Task: estimate the PET-MAD-S 1.6 (machine-learned potential) result for AuIn₂Sb₃ in P3̄m1.
Answer: bulk modulus B_0 47 GPa

Task: estimate the DFT (PBEsol) result for Al₂NP in R3m.
Answer: bulk modulus B_0 99 GPa

Experiment gives SnSe (Pnma) a bulk modulus of 31.1 GPa (alpha-SnSe, GeS type, orthorhombic Pnma, synchrotron powder XRD in DAC).
Task: estimate the rVV10 result for α-SnSe in Pnma.
Answer: bulk modulus B_0 29 GPa

Task: estimate the SevenNet-l3i5 (machine-learned potential) result for LaO₆RbZr₂ in P4/mmm.
Answer: bulk modulus B_0 153 GPa